{"formula": "Hf3ZrO8", "sg": "P2/m", "case": "neutral Zr-on-Hf antisite (site 2 of 2), 24-atom cell, from the pure elements", "xc": "RPBE", "remark": "doubtful: it includes the strain energy of another functional's geometry", "formation energy [eV]": 0.41}
{"formula": "Li4RhH4", "sg": "I4/m", "case": "(001) surface, 8.0 Å film", "xc": "DFT (PBEsol)", "average DOS within approximately ±0.2 eV of the Fermi level [states/eV per atom]": 0.178}
{"formula": "Nb2AlC MAX phase", "sg": "P63/mmc", "case": "(10-10) surface, 5.4 Å film", "xc": "DFT (r2SCAN)", "WF [eV]": 4.35}
{"formula": "monoclinic titanium orthosilicate", "sg": "P2", "xc": "DFT (PBEsol)", "mean atomic volume [Å³/atom]": 15.9}
{"formula": "tetragonal barium lead titanium oxide BaPbTi₂O₆", "sg": "P4mm", "case": "neutral Ti vacancy defect, 30-site supercell", "xc": "hybrid DFT (HSE06)", "calculated HOMO-LUMO gap [eV]": 1.397}
{"formula": "monoclinic barium lead germanide Ba₃Pb₇Ge₂", "sg": "C2/m", "xc": "DFT (r2SCAN)", "mean atomic volume [Å³/atom]": 32.5}
{"formula": "rhombohedral PbCdSTe", "sg": "R3m", "case": "(11-20) facet, film thickness 8.4 Å", "xc": "DFT (r2SCAN)", "E_vac − E_VBM [eV]": 5.09}
{"formula": "monoclinic hafnium zirconate", "sg": "P2₁", "case": "(1 0 0) facet, film thickness 5.0 Å", "xc": "DFT (PBEsol)", "electron affinity [eV]": 3.86}
{"formula": "cubic Zn₄Li₄AsP₃", "sg": "P-43m", "xc": "DFT (r2SCAN)", "remark": "doubtful: it includes the strain energy of another functional's geometry", "heat of formation [eV per atom]": -0.64}
{"formula": "orthorhombic Ta-W-Mo compound TaW₂Mo", "sg": "Cmm2", "xc": "DFT (PBEsol)", "bulk modulus K [GPa]": 284}
{"formula": "hexagonal tungsten disulphide", "sg": "P6₃/mmc", "case": "2D form, 1-layer slab", "xc": "DFT (LDA)", "E_vac − E_VBM [eV]": 5.95, "experiment": "WS2 (R3m): ionisation energy = 5.74 eV (film, 1 layer)"}
{"formula": "monoclinic MoWSe₃Te", "sg": "C2/m", "case": "2D form, layer count 2", "xc": "DFT (r2SCAN)", "reciprocal of the direction-averaged inverse hole effective mass [m0]": 1.110}
{"formula": "fluorite-type cobalt disilicide", "case": "(1 1 0) facet, film thickness 9.4 Å", "xc": "DFT (PBE)", "average DOS within approximately ±0.2 eV of the Fermi level [states/eV per atom]": 0.567}
{"formula": "HfSiTe", "case": "I substituting for Te in a sheet, under +0.5% of biaxial strain in its plane, 1 in 8", "xc": "rev-vdW-DF2", "remark": "doubtful: it includes the strain energy of another functional's geometry", "substitution energy E_sub [eV]": -0.10}
{"formula": "orthorhombic molybdenum cobalt boride MoCo₂B₄", "sg": "Immm", "case": "(1 0 0) facet, film thickness 7.6 Å", "xc": "DFT (r2SCAN)", "WF [eV]": 5.24}
{"formula": "monoclinic aluminum gallium arsenide AlGaAs₂", "sg": "Cm", "case": "(0 1 0) facet, film thickness 11.9 Å", "xc": "optB88-vdW", "E_vac − E_VBM [eV]": 5.29}
{"formula": "monoclinic magnesium zinc oxide MgZn₅O₆", "sg": "Cm", "xc": "PBE+D3", "mean atomic volume [Å³/atom]": 12.3}
{"formula": "orthorhombic calcium diantimonide", "sg": "Cmcm", "case": "(1 0 0) facet, film thickness 9.1 Å", "xc": "DFT (PBEsol)", "WF [eV]": 3.66}
{"formula": "HfO2", "sg": "P42/nmc", "case": "(100) surface, 7.2 Å film", "xc": "revPBE", "remark": "doubtful: it includes the strain energy of another functional's geometry", "E_surf [J m⁻²]": 0.87}
{"formula": "orthorhombic gallium aluminum arsenide GaAl₂As₃", "sg": "Imm2", "case": "(0 1 0) facet, film thickness 12.1 Å", "xc": "DFT (PBE)", "remark": "doubtful: it includes the strain energy of another functional's geometry", "E_surf [J m⁻²]": 0.73}
{"formula": "monoclinic zirconium tantalum carbide Zr₂Ta₅C₇", "sg": "C2/m", "case": "neutral Zr vacancy defect, 28-site supercell", "xc": "DFT (PBEsol)", "average outward displacement of the defect's nearest neighbors [Å]": 0.015, "max. displacement of host atoms [Å]": 0.125}
{"formula": "η-AuSn4", "sg": "Ccce", "case": "(001) surface, 10.0 Å film", "xc": "SevenNet-0 (machine-learned potential)", "E_surf [J m⁻²]": 0.23}
{"formula": "orthorhombic Ta-Nb-Mo-Al compound TaNbMo₂Al₁₂", "sg": "Pmmm", "case": "vanadium dopant on a Mo site, 1 in every 4 substituted", "xc": "DFT (PBEsol)", "substitution energy E_sub [eV]": -0.19}
{"formula": "trigonal Nb₂Zr₄C₃N₃", "sg": "P-3m1", "xc": "optB86b-vdW", "average DOS within approximately ±0.4 eV of the Fermi level [states/eV per atom]": 0.298}
{"formula": "W4S7Se", "sg": "P3m1", "case": "Ta substituting for W (site 1 of 4), 1 in 16", "xc": "rev-vdW-DF2", "remark": "doubtful: it includes the strain energy of another functional's geometry", "substitution energy E_sub [eV]": -0.80}
{"formula": "2H-copper indium oxide", "case": "(11-20) facet, film thickness 6.6 Å", "xc": "DFT (PBE)", "remark": "doubtful: it includes the strain energy of another functional's geometry", "E_surf [J m⁻²]": 0.97}
{"formula": "epsilon-iron monosilicide", "sg": "P2₁3", "xc": "HSE03", "calculated maximum gap around the Fermi energy [eV]": 1.179, "calculated HOMO-LUMO gap [eV]": 1.179, "experiment": "band gap = 0.05 eV (B20 (ε))"}
{"formula": "orthorhombic caesium peroxide", "sg": "Immm", "xc": "MACE-MPA-0 (machine-learned potential)", "mean atomic volume [Å³/atom]": 28.4, "experiment": "volume = 26.11 Å³/atom (diffraction)"}
{"formula": "willemite-II Si3N4", "sg": "I-43d", "case": "Al substituting for Si, 1 in 12", "xc": "PBE0", "calculated HOMO-LUMO gap [eV]": 0.000, "cell spin magnetic moment [μB]": 1, "largest on-site spin moment [μB]": 0.077}
{"formula": "1T-tantalum(IV) sulfide", "case": "2D form, 1-layer slab", "xc": "rev-vdW-DF2", "cleavage energy Ecl [J m⁻²]": 0.43}
{"formula": "TaRuN", "sg": "P4/nmm", "xc": "PET-MAD-S 1.6 (machine-learned potential)", "Voigt–Reuss–Hill shear modulus [GPa]": 156.5, "Young's modulus E in the Hill approximation [GPa]": 392.0, "c11 [GPa]": 451.1, "c12 [GPa]": 243.6, "c13 [GPa]": 147.0, "c33 [GPa]": 416.5}
{"formula": "trigonal SiGe₁₅", "sg": "P3m1", "case": "neutral Si-on-Ge antisite (site 4 of 15), 48-site supercell", "xc": "DFT (PBEsol)", "calculated HOMO-LUMO gap [eV]": 0.000}